Fe3AlGe2 in P4/mmm by HSE12 -> calculated band gap 0.00 eV
PbSi$_5$ in No. 11 by LDA -> calculated band gap 0.00 eV
MnNiN in No. 10, SL with (m, n) = (1, 1) by MGGAC -> calculated band gap 0.00 eV
TaS$_2$, 2D sheet, 2L, θ = 0°, S-over-hollow registry by LDA -> calculated band gap 0.00 eV
Ba2PtCuSb2 in P-6m2 by GGA-PBEsol -> calculated band gap 0.00 eV
SnZnS$_2$, 2D sheet by rVV10 -> calculated band gap 0.86 eV
Mn$_2$Pd$_4$SiGe in No. 38, SL with (m, n) = (1, 1) by GGA-PBEsol -> calculated band gap 0.00 eV
AlSe in No. 225 by GGA-PBEsol -> calculated band gap 0.00 eV
cubic perovskite SrSiO$_3$ by LC-ωPBE -> calculated band gap 10.52 eV
zinc-blende ScN in F-43m by HSE06 -> calculated band gap 3.64 eV [experiment: ScN (Fm-3m): band gap 0.9 eV]
TaVSi4 in P4/mmm, 1 + 1 superlattice by LAK -> calculated band gap 0.00 eV
L12 TiPt3 in Pm-3m by HSE06 -> calculated band gap 0.00 eV
SiP, sheet, two layers, turned 180°, P over a hollow by HSE06+D3 -> calculated band gap 1.66 eV
Cs$_2$Zn$_2$AsP in No. 187, SL with (m, n) = (1, 1) by SCAN+rVV10 -> calculated band gap 0.49 eV
RbCsKCu3P2 in R3m, superlattice with 1/1 periodicity by DD-r²SCANH -> calculated band gap 2.53 eV
TaSe$_2$, 2D sheet, parallel bilayer, Se-on-Ta stacking by HSE06+D3(BJ) -> calculated band gap 0.00 eV
Ca2CdZnSe2S2 in Pmm2, 1 + 1 superlattice by SCAN0 -> calculated band gap 3.52 eV
Mg$_2$CrMoN$_4$ in No. 164, SL with (m, n) = (2, 2) by HSE06 -> calculated band gap 0.00 eV
Pt2Mo-type VNi2 in Immm by mBEEF -> calculated band gap 0.00 eV
KRbCu2C4 in P4/mmm, 1 + 1 superlattice by TPSS -> calculated band gap 2.08 eV
Ti$_2$Ta$_2$C$_3$ in No. 12 by r²SCAN -> calculated band gap 0.00 eV
Ir$_2$In$_3$ in No. 164 by AM05 -> calculated band gap 0.00 eV
LaPd$_2$SbAs in No. 129 by HISS+SOC -> calculated band gap 0.00 eV
SnSeS in P-3m1, 4 + 4 superlattice by r²SCAN+D3(BJ) -> calculated band gap 0.88 eV [experiment: SnSeS (alloy, P-3m1): band gap 1.59 eV (nanostructure, diffuse reflectance)]